According to HSE06, Ag1 S6 Sb3 (P-1, #2) (on the lattice of AgBi3S6) has a theoretical E$_{gap}$ of 0.0 eV.
According to SOGGA11, VMo3N4 (P-6m2) (+1.2% shear strain between [0001] and [1-100]) has a theoretical E$_{gap}$ of 0.0 eV.
At the r2SCAN+D4 level, Mg1 Se5 Zn4 (R3m, #160) shows a theoretical E$_{gap}$ of 2.0 eV.
At the HSE06 level, Ag1 Ca1 Ni1 (Imma, #74) shows a theoretical E$_{gap}$ of 0.0 eV.
According to PBEsol, 2H-silicon (-0.75% biaxial strain in the (0001) plane) has a theoretical E$_{gap}$ of 0.3 eV. As measured, unstrained Si (4-layer polytype, P63/mmc) has a band gap of 1.2 eV (optical transmission).
According to LDA, Pd3 S2 Sn2 (R-3m, #166) has a theoretical E$_{gap}$ of 0.0 eV.
At the HISS level, Bi2 Mg4 Na1 Sb1 (P4/mmm, #123) shows a theoretical E$_{gap}$ of 0.9 eV.
At the HSE06 level, Al2 Fe7 (P-3m1, #164) (at 6 GPa) (remark: doubtful: the cell isn't fully relaxed) shows a theoretical E$_{gap}$ of 0.0 eV.
At the r²SCAN level, Br2 Cl4 In1 Li1 Na2 (P1, #1) shows a theoretical E$_{gap}$ of 3.9 eV.
According to r²SCAN, Ga1 Rh3 (Pm-3m, #221) has a theoretical E$_{gap}$ of 0.0 eV.
According to HISS, Ag1 Hf1 Pd2 (I4/mmm, #139) (on the lattice of HfPd2Cu) has a theoretical E$_{gap}$ of 0.0 eV.
At the HSE06 level, chalcopyrite AIS shows a theoretical E$_{gap}$ of 1.5 eV. Measurements on it find a band gap of 1.87 eV (chalcopyrite, direct).
At the LMBJ level, dolomite-type BaB$_2$TiO$_6$ (R-3, #148) shows a theoretical E$_{gap}$ of 3.6 eV.
At the HSE06 level, Rh1 Sn1 V1 (F-43m, #216) shows a theoretical E$_{gap}$ of 1.3 eV.
According to r²SCAN, Ga1 Mg2 (P-62m, #189) has a theoretical E$_{gap}$ of 0.0 eV.
According to HSE06, thallium gallium sulfide (I4/mcm, #140) has a theoretical E$_{gap}$ of 0.0 eV. When TlGaS2 (monoclinic layered, C2/c) is measured, the band gap is 2.46 eV (300 K).
At the DD-RSH-CAM level, Cd1 O2 Rb2 (I4/mmm, #139) shows a theoretical E$_{gap}$ of 4.7 eV.
According to SCAN, Ag2 In1 Ta1 (P4mm, #99) has a theoretical E$_{gap}$ of 0.0 eV.
At the HSE06 level, Hf1 K2 O6 Te1 (Fm-3m, #225) (-1.2% uniaxial strain along [001]) shows a theoretical E$_{gap}$ of 4.4 eV.
According to rVV10, Al2 O6 Sn1 Zn1 (P-3m1, #164) (on the lattice of CdAl2SnO6) has a theoretical E$_{gap}$ of 0.0 eV.
At the DD-r2SCANH level, Ag1 Cd1 Cs1 Se2 (Cmme, #67) shows a theoretical E$_{gap}$ of 3.2 eV.
According to r²SCAN, Sn2Ge2STe3 (R3m) has a theoretical E$_{gap}$ of 0.5 eV.
At the HSE12s+SOC level, Al1 Ga3 N3 Sb1 (Cm, #8) (on the lattice of In3AlN3Sb) shows a theoretical E$_{gap}$ of 0.3 eV.
According to PBEsol, Cl1 Sb1 Sr4 Te2 (I4/mmm, #139) (-2.4% biaxial strain in the (100) plane) has a theoretical E$_{gap}$ of 0.7 eV.